hcp Ag (P63/mmc) (at 4.5 GPa) was studied in SCC-DFTB (tight binding), where its density of states N(E) averaged over approximately EF ± 0.2 eV equals 0.334 states/eV per atom and its mean Fermi speed equals 11.58 10⁵ m/s.
Within optB88-vdW, NaCl (-1.5% biaxial strain in the (001) plane) is found to have a calculated bandgap of 5.28 eV. In experiments on unstrained NaCl (Fm-3m), the band gap is 8.6 eV (298 K).
Within GLLB-SC, wurtzite AlN (P63mc) (+2% biaxial strain in the (0001) plane) is found to have a hole eff. mass (directional harmonic avg.) of 0.674 m0.
Within DFT-PBEsol, B2NP (P-4m2) (+0.5% uniaxial strain along [001]) is found to have a Hill shear modulus of 213.6 GPa, a VRH-averaged elastic modulus E of 488.7 GPa, an elastic tensor component C11 of 514.4 GPa, an elastic tensor component C12 of 38.45 GPa and an elastic tensor component C13 of 113.5 GPa.
TaW2Mo (Pmmm) was studied in TPSS, where its density of states N(E) averaged over approximately EF ± 0.2 eV equals 0.395 states/eV per atom and its mean Fermi speed equals 7.676 10⁵ m/s.
Within DFT-PBEsol, Al2Ge (I4/mcm) (on the lattice of Hf2Ge) is found to have a density of states N(E) averaged over approximately EF ± 0.2 eV of 0.421 states/eV per atom, a ħω_p (directional average) of 9.568 eV, an intraband plasma frequency ωp (E ∥ ab) of 8.840 eV, a ħω_p,c of 10.88 eV, a directionally averaged resistivity–mean free path product of 7.165 10⁻¹⁶ Ω m² and a resistivity–mean free path product in the basal plane of 7.971 10⁻¹⁶ Ω m².
L1₂-ordered AgPt3 was studied in DFT-PBEsol, where its density of states N(E) averaged over approximately EF ± 0.4 eV equals 0.883 states/eV per atom and its maximum zone-centre phonon frequency ω_max of the modelled cell equals 205.4 cm^-1.
ceria (CeO2) (Fm-3m) was studied in LAK, where its calculated direct band gap equals 2.240 eV. In the lab, it shows a smallest direct gap of 3.37 eV (fluorite, powder, diffuse reflectance).
HfAlCN (P3m1) was studied in DFT (r2SCAN), where its average volume per atom equals 11.2 Å^3/atom.
Within DFT (LDA), ScInN2 (P4/mmm) (at 6 GPa) (remark: doubtful) is found to have a hole eff. mass (directional harmonic avg.) of 0.490 m0.
Pd2ZrSi2 (I4/mmm) was studied in PET-OMAD-S (machine-learned potential) (remark: without LO-TO splitting), where its highest Γ-point phonon frequency equals 548 cm^-1.
Within PET-OMAD-S (machine-learned potential), Al2SbP (R-3m) is found to have an average volume per atom of 19.1 Å^3/atom.
CdS (Cmc21) was studied in DFT-PBEsol, where its bulk elastic modulus equals 62 GPa. In experiments on CdS (hexagonal, P63mc), the bulk modulus is 59 GPa (293 K, polycrystal average from single-crystal data).
Within DFT-PBEsol, Zr2Si (I4/mcm) is found to have an average volume per atom of 18.8 Å^3/atom. Experiment gives Zr2Si (I4/mcm) a volume of 19.39 Å³/atom (diffraction).
Within DFT (r2SCAN), A15 V3Pt is found to have a density of states N(E) averaged over approximately EF ± 0.2 eV of 1.312 states/eV per atom.
Within DFT-PBE, MgBe7 (P-6m2) (remark: doubtful) is found to have a density of states N(E) averaged over approximately EF ± 0.4 eV of 0.100 states/eV per atom.
Within DFT (LDA), rock-salt AgCl (Fm-3m) is found to have an average volume per atom of 19.2 Å^3/atom. Experiment gives AgCl (Fm-3m) a volume of 21.33 Å³/atom (diffraction).
antifluorite Li2S (+1.5% biaxial strain in the (110) plane) was studied in DFT-PBEsol (remark: doubtful), where its average volume per atom equals 15.4 Å^3/atom. When unstrained Li2S (Fm-3m) is measured, the volume is 15.62 Å³/atom (diffraction).
InAl2P2As (I-4m2) was studied in DFT-PBEsol (remark: doubtful), where its me* equals 0.33 m0.
Within DFT-PBEsol, 3C-SiC (F-43m) (-2% uniaxial strain along [110]) is found to have a crystal density of 3.268 g cm⁻³, a mean distance to the closest neighbouring atom of 1.871 Å, a minimum first-shell distance around C of 1.871 Å, a longest C bond length in the first coordination shell of 1.884 Å and a mean transverse strain ε_trans of 0.307 %. Experimentally, unstrained SiC (β, F-43m) has a density of 3.16 g/cm³.
Within DFT-PBEsol, InAlN2 (P3m1) (remark: without LO-TO splitting) is found to have a highest Γ-point phonon frequency of 707 cm^-1.
Within HSE06@PBE, rock-salt LiBr is found to have a calculated bandgap of 6.29 eV. Measurements on it find a band gap of 7.6 eV.
ZrTaN2 (P-6m2) was studied in DFT (r2SCAN), where its density of states N(E) averaged over approximately EF ± 0.2 eV equals 0.358 states/eV per atom, its mean Fermi speed equals 4.595 10⁵ m/s, its Hill shear modulus equals 174.5 GPa, its VRH-averaged elastic modulus E equals 439.2 GPa, its elastic tensor component C11 equals 569.0 GPa and its elastic tensor component C12 equals 179.5 GPa.
Within revTPSS, ScAlN2 (P3m1) is found to have a formation energy per atom of -1.44 eV per atom.